First-principles data

formula	space group	system	theory	volume per atom [A^3/atom]	measured
epsilon-CoSi	-	pressurized to 1.5 GPa	PET-OMAD-S (machine-learned potential)	10.5	-
δ-TiH2	Fm-3m	at 3 GPa	SCAN	6.9	TiH2 (Fm-3m) at ambient pressure: volume 7.25 Å³/atom (diffraction)
RhCuAl2	Fm-3m, no. 225	-	DFT (PBE)	13.6	-
Ni2Ga3	P-3m1	+2% biaxial strain in the (0001) plane	DFT (PBEsol)	13.9	unstrained Ni2Ga3 (P-3m1): volume 13.89 Å³/atom (diffraction)
WTi3	P4/mmm, no. 123	-	MACE-MPA-0 (machine-learned potential)	16.7	-
In2AlP3	I-4m2, no. 119	-	MS2	23.7	-
PtCu3	Pm-3m	at 6 GPa	DFT (PBEsol)	12.0	-
MoRu2	I4/mmm, no. 139	-	DFT (PBEsol)	14.1	-
TiTaZrAl5	P4/mmm, no. 123	-	DFT (r2SCAN)	16.7	-
Mg6SbAs3	Cm, no. 8	-	optB88-vdW	23.1	-
CsCl-type LiAg	Pm-3m, no. 221	-	PBE+D3(BJ)	14.6	volume 15.90 Å³/atom (diffraction)
C15 CaIr2	-	-	DFT (PBEsol)	17.5	-
AgCuSn3	P3m1, no. 156	-	SevenNet-l3i5 (machine-learned potential)	23.4	-
LiCd2P2	I4/mmm, no. 139	-	rev-vdW-DF2	21.0	-
Ga2AlP3	I-4m2	-	PET-OMAD-S (machine-learned potential)	20.2	-
delta-WC	-	-2.4% [0001] uniaxial strain	DFT (PBEsol)	10.1	unstrained WC (P-6m2): volume 10.32 Å³/atom (diffraction)
HfSiC2	P-4m2, no. 115	(001) in-plane biaxial strain of +1.5%	DFT (PBEsol)	13.1	-
B2NAs	P-4m2, no. 115	pressurized to 6 GPa	GFN1-xTB (tight binding)	9.3	-
CdCl2-type CdBr2	-	+1.5% [11-20] uniaxial strain	PBE+D3(BJ)	29.2	-
alpha-GeTe	R3m, no. 160	-	DFT (PBEsol)	26.1	GeTe (Fm-3m): volume 27.27 Å³/atom (diffraction)
YAlN2	P3m1, no. 156	(0001) in-plane biaxial strain of -1%	PET-OMat-S (machine-learned potential)	14.3	-
Pd2Cd3	P-3m1, no. 164	-	DFT (PBEsol)	19.2	-
HfSiO	P4/nmm	-	PET-OMAD-S (machine-learned potential)	12.8	-
beta′-CuZn	-	-	DFT (r2SCAN)	12.4	volume 12.77 Å³/atom (diffraction)
hcp La	P6_3/mmc, no. 194	-	DFT (r2SCAN)	37.9	La (Fm-3m): volume 37.03 Å³/atom (diffraction)
SiSn	P6_3mc, no. 186	-	DFT (LDA)	25.9	-
Cd2ZnTe3	I-4m2, no. 119	-	DFT (PBEsol)	32.0	-
L10 AuCu	P4/mmm, no. 123	pressurized to 9 GPa	DFT (PBEsol)	13.6	AuCu (P4/mmm) at ambient pressure: volume 14.39 Å³/atom (diffraction)
w-BN	P6_3mc, no. 186	pressurized to 10 GPa	GFN1-xTB (tight binding)	5.8	BN (F-43m) at ambient pressure: volume 5.91 Å³/atom (diffraction)
RuRh	P-3m1, no. 164	-	MACE-MPA-0 (machine-learned potential)	14.0	-
Al5BN6	P31m, no. 157	-	DFT (PBEsol)	9.6	-
WSi	Pm-3m, no. 221	-	DFT (r2SCAN)	14.0	-